Calculated properties

At the hybrid DFT (HSE06) level, Ag1 La1 in Cmcm shows an average volume per atom of 29 Å3/atom. In the lab, Ag1 La1 (Pm-3m) shows a volume of 26.58 Å³/atom (diffraction).
At the DFT (r2SCAN) level, Cu2 O2 Sr1 in I4_1/amd (uniaxially strained by -1.6% along [110]) shows a strain energy per atom of 0.710 meV per atom and a uniaxial stress (tension positive) of -0.978 GPa.
At the MS-PBEl level, Zr3IrGa5 in P-62m shows a computed E_gap of 0.0 eV.
At the DFT (PBEsol) level, As1 S1 Sn2 in R-3m (uniaxially strained by -1.2% along [11-20]) shows an average volume per atom of 23 Å3/atom.
At the PBEsol+D3(BJ) level, Hg1 K2 Se4 Sn1 in I-42m (under biaxial strain of -3% in the (001) plane) shows a strain energy per atom of 10.04 meV per atom and an average of the two in-plane principal stresses (tension taken as positive) of -2.091 GPa.
According to DFT (r2SCAN), Al2 C3 Ta1 in P-3m1 (remark: without LO-TO splitting) has a highest-frequency Γ mode without LO–TO splitting of 684 1/cm.
At the DFT (PBEsol) level, Ag2CdPbTe4 in I-42m shows an electronic density of states near the Fermi level (within about 0.2 eV) of 0.274 states/eV per atom, a modulus of rigidity (Hill average) of 10.96 GPa, an E_Hill of 30.29 GPa, a stiffness matrix element C11 of 52.15 GPa, a stiffness matrix element C12 of 38.53 GPa and a stiffness matrix element C13 of 38.44 GPa.
According to DFT (PBEsol), Si in Ia-3 (under biaxial strain of -2% in the (001) plane) (remark: without LO-TO splitting) has a highest-frequency Γ mode without LO–TO splitting of 483 1/cm. In experiments on unstrained Si (diamond, Fd-3m), the highest zone-centre phonon is 520.2 cm⁻¹ (single crystal, 298 K, Raman scattering).
According to DFT (PBEsol), Ag2 Hg1 S1 Sn1 Te3 in Cm (at p = 8 GPa) (remark: without LO-TO splitting) has a highest-frequency Γ mode without LO–TO splitting of 337 1/cm.
According to PET-OMat-S (machine-learned potential), Al3 Ru2 in I4/mmm (uniaxially strained by +1% along [100]) has a lowest Γ-point phonon frequency excluding acoustic modes (imaginary reported as negative) of 140.3 1/cm.
At the EV93 level, Cd2 Cl1 I2 Mg1 P1 in Pm (cell parameters taken from MgCd2AsClI2) shows a computed E_gap of 2.1 eV.
According to r2SCAN+rVV10, S6 Te2 Ti1 W3 in P3m1 (remark: doubtful: it includes the strain energy of another functional's geometry) has a ΔHf of -0.8 eV atom⁻¹.
At the hybrid DFT (HSE06) level, K2 Se4 Tl1 V1 in I-42m (uniaxially strained by -2% along [001]) shows an average volume per atom of 31 Å3/atom.
At the DFT (r2SCAN) level, Ni3 W1 Zn2 in P4/mmm shows an electronic density of states near the Fermi level (within about 0.2 eV) of 0.514 states/eV per atom, a Drude plasma energy ħω_p averaged over directions of 5.317 eV, an in-plane Drude plasma frequency of 5.504 eV, a ħω_p,c of 4.920 eV, a mean ρ0 × λ over crystal directions of 10.11 10⁻¹⁶ Ω m² and an ab-plane ρ × λ of 9.312 10⁻¹⁶ Ω m².
According to r2SCAN+rVV10, Ge1 Pt1 in P4/nmm has an electronic density of states near the Fermi level (within about 0.2 eV) of 0.140 states/eV per atom.
At the DFT (PBEsol) level, Hf2SnSb3 in P-4m2 (+1.5% biaxial strain in the (100) plane) shows a computed E_gap of 0.0 eV.
According to N12, Hf2 Sn1 in I4/mmm has an electronic density of states near the Fermi level (within about 0.2 eV) of 0.495 states/eV per atom, an average band velocity magnitude at EF of 3.348 10⁵ m/s, a Drude plasma energy ħω_p averaged over directions of 2.773 eV, an in-plane Drude plasma frequency of 2.325 eV, a ħω_p,c of 3.501 eV and a mean ρ0 × λ over crystal directions of 27.74 10⁻¹⁶ Ω m².
At the hybrid DFT (HSE06) level, In4Al2NAs5 in Pm shows an average volume per atom of 24 Å3/atom.
According to TASK, ε-FeSi-type NiSi (uniaxially strained by -2.4% along [111]) has an electronic density of states near the Fermi level (within about 0.2 eV) of 0.280 states/eV per atom.
According to r2SCAN+rVV10, Ga3 N6 Sc2 Y1 in P-3m1 (cell parameters taken from YSc2Al3N6) has a computed smallest direct gap of 1.058 eV.
According to DFT (r2SCAN), Be1 Cu2 Ge1 Se4 in I-4 has a ΔHf of -0.5 eV atom⁻¹.
According to WC, Fe2 Hf3 Ni1 in P4/mmm has a lowest Γ-point phonon frequency excluding acoustic modes (imaginary reported as negative) of 63.60 1/cm.
According to WC, tetragonal AgGaS2 (uniaxially strained by +0.75% along [001]) has a strain energy per atom of 0.108 meV per atom and a uniaxial stress (tension positive) of 0.234 GPa.
At the PET-OMat-S (machine-learned potential) level, Hg4 Mg2 Se3 Te3 in P1 shows a S-wave velocity of the polycrystalline material of 1.451 km s⁻¹ and an elastic-constant Debye temperature TD of 151.7 K.
According to DFT (r2SCAN), K2RbSc3Te6 in Cm has a maximum zone-centre phonon frequency ω_max of the modelled cell of 241.8 1/cm and an E_mix (ref. RbScTe2 and KScTe2, both R3m) of 2.363 meV per atom.
According to DFT (r2SCAN), Mg2Y3Sc in P4/mmm (+3% uniaxial strain along [100]) has a lowest Γ-point phonon frequency excluding acoustic modes (imaginary reported as negative) of 80.12 1/cm.
At the OFR2 level, Ba1 P2 Zn2 in Fmmm shows an electronic density of states near the Fermi level (within about 0.4 eV) of 0.332 states/eV per atom.
At the DFT (PBEsol) level, Cu1 P1 Sr1 in P-6m2 shows a stiffness matrix element C13 of 33.69 GPa, a stiffness matrix element C33 of 117.0 GPa, a stiffness matrix element C44 of 39.81 GPa, a Poisson's ratio (Hill) of 0.229, a longitudinal sound velocity vl (polycrystalline) of 5.267 km s⁻¹ and a S-wave velocity of the polycrystalline material of 3.121 km s⁻¹.
According to PET-OMat-S (machine-learned potential), La2 Mn1 O4 in I4/mmm (remark: not the ground state; without LO-TO splitting) has a highest-frequency Γ mode without LO–TO splitting of 498 1/cm.
According to SevenNet-l3i5 (machine-learned potential), NaCuC2 in P4/mmm has a lowest Γ-point phonon frequency excluding acoustic modes (imaginary reported as negative) of 70.90 1/cm.
According to PBEsol+SOC, Tl3ClBr2 in P-3m1 has an average volume per atom of 34 Å3/atom.
At the PET-OMAD-S (machine-learned potential) level, ordered Cd0.25Hg0.75Se0.5Te0.5 in Cmm2 (remark: without LO-TO splitting) shows a highest-frequency Γ mode without LO–TO splitting of 169 1/cm.